{"formula": "Ti2Pt", "sg": "I4/mmm", "xc": "r2SCAN meta-GGA", "compression modulus [GPa]": 174}
{"formula": "Al2AsSb", "sg": "P3m1", "xc": "r²SCAN+rVV10", "computed E_gap [eV]": 0.7}
{"formula": "calcium polonide", "sg": "Fm3̄m, #225", "xc": "DD-PBE0", "computed E_gap [eV]": 2.2}
{"formula": "In₂Ga₄PAs₅", "sg": "Pmm2, #25", "xc": "HSE06 hybrid DFT", "computed direct band gap [eV]": 1.010}
{"formula": "rhombohedral LaCuO₃", "case": "+1.2% uniaxial strain along [11-20]", "xc": "HSE06 hybrid DFT", "remark": "doubtful: it relaxed to a cell whose proportions differ from the given one's by over 8%", "computed direct band gap [eV]": 0.777, "ΔE vs. the undeformed cell [meV/atom]": -41.06, "uniaxial stress (+ tensile, − compressive) [GPa]": -2.371}
{"formula": "LiBa₂NS", "sg": "P4/mmm, #123", "xc": "r²SCAN+D3(BJ)", "reflectivity at 589 nm [%]": 18.15, "589 nm refractive index": 2.435, "extinction coefficient at 589 nm": 0.318, "193 nm refractive index": 2.176, "extinction coefficient at 193 nm": 1.393}
{"formula": "PdNiIn3", "sg": "P3m1", "xc": "r²SCAN+rVV10", "ΔH_f [eV/atom]": -0.4}
{"formula": "CuNiSn₄", "sg": "R3̄m, #166", "xc": "HSE06 hybrid DFT", "cell volume per atom [Å^3/atom]": 21}
{"formula": "YAu₂Mg₂", "sg": "I4/mmm, #139", "case": "on the lattice of YAu2Al2", "xc": "DFT (PBEsol)", "ρ_0λ along c [10⁻¹⁶ Ω m²]": 11.30}
{"formula": "Ag2ScBO4", "sg": "I-4", "xc": "WC", "ΔH_f [eV/atom]": -1.9}
{"formula": "CdAl₅", "sg": "P1̄, #2", "xc": "DFT (PBEsol)", "ρ_calc [g/cm3]": 3.981, "⟨d_NN⟩ [angstrom]": 2.825, "lattice parameter a [angstrom]": 2.897, "cell parameter along the b axis [angstrom]": 4.990, "unit-cell edge length c [angstrom]": 7.682, "mean bond length between the Cd site and its 12 nearest neighbours [angstrom]": 2.938}
{"formula": "SnPb₂O₄", "sg": "P1, #1", "xc": "DSH+SOC", "computed direct band gap [eV]": 3.455}
{"formula": "cubic perovskite SnHfO₃", "xc": "MACE-MPA-0 (machine-learned potential)", "aggregate shear-wave velocity V_S [km/s]": 2.974, "elastic-constant Debye temperature T_D [K]": 408.8}
{"formula": "Al2B2P3Sb", "sg": "R3m", "xc": "r2SCAN meta-GGA", "ΔH_f [eV/atom]": -0.2}
{"formula": "ScInAl₂N₄", "sg": "R3̄m, #166", "case": "at 10 GPa", "xc": "r2SCAN meta-GGA", "ΔV/V_0 [%]": -3.898}
{"formula": "InGa₄AlSb₆", "sg": "P3m1, #156", "xc": "r2SCAN meta-GGA", "lattice parameter a [angstrom]": 4.391, "unit-cell edge length c [angstrom]": 21.55, "ρ_calc [g/cm3]": 5.312, "⟨d_NN⟩ [angstrom]": 2.671}
{"formula": "TiAsH", "sg": "F4̄3m, #216", "xc": "DFT (PBEsol)", "lowest ω_opt(Γ) (< 0 if imaginary) [cm^-1]": -457.1}
{"formula": "ordered Hf₀.₅Zr₀.₅Rh₃", "sg": "P4/mmm, #123", "xc": "HSE06 hybrid DFT", "cell volume per atom [Å^3/atom]": 15}
{"formula": "Sc3Zn2Ga", "sg": "P-3m1", "case": "+1.6% biaxial strain in the (0001) plane, other dimensions held", "xc": "DFT (PBEsol)", "remark": "without LO-TO splitting", "highest optical phonon frequency at Γ [cm^-1]": 234}
{"formula": "Cs2Ag2TiSe4", "sg": "C222", "xc": "MACE-MPA-0 (machine-learned potential)", "ΔH_f [eV/atom]": -1.0}
{"formula": "W₄Se₅STe₂", "sg": "P1, #1", "xc": "rVV10", "lowest ω_opt(Γ) (< 0 if imaginary) [cm^-1]": 81.20}
{"formula": "CsAgMgTe2", "sg": "I-4m2", "case": "-1.5% uniaxial strain along [100]", "xc": "r²SCAN+rVV10", "computed direct band gap [eV]": 2.150}
{"formula": "SrCa₃Pt", "sg": "Pm3̄m, #221", "xc": "DFT (PBEsol)", "cell volume per atom [Å^3/atom]": 36}
{"formula": "1T-zirconium disulfide", "xc": "HSE06+D3(BJ)", "computed E_gap [eV]": 1.7, "lab value": "band gap 1.7 eV (1T)"}